First-principles data

According to hybrid DFT (HSE06), LaAlSi₂ [P-3m1, no. 164] has a volume of 21.5 Å³/atom. In the lab, it shows a volume of 21.80 Å³/atom (diffraction).
At the DFT-PBEsol level, Mg₃Y₃ZnSi₂ [P-62m, no. 189] shows a volume of 21.0 Å³/atom.
At the OFR2 level, Y₂TaVO₈ [I-4m2, no. 119] shows a volume of 13.8 Å³/atom.
At the DFT-PBEsol level, Cd₂SSe [P-4m2, no. 115] shows a volume of 26.5 Å³/atom.